DFT results

With HSE06, we obtain for rutile GeO2 (P4_2/mnm, #136) a calculated band gap of 3.74 eV. In experiments on it, the band gap is 4.68 eV (rutile, 10 K, optical absorption).
Calculations on hexagonal hafnium zirconium oxide (Hf2ZrO3) (P-62m, #189) with r²SCAN yield a calculated band gap of 0.00 eV.
With r²SCAN+rVV10, we obtain for tetragonal Br4ClInK4 (I4/m, #87) a calculated band gap of 3.35 eV.
With r²SCAN, we obtain for hexagonal titanium tungsten carbide (TiWC2) (P6_3/mmc, #194) a calculated band gap of 0.00 eV.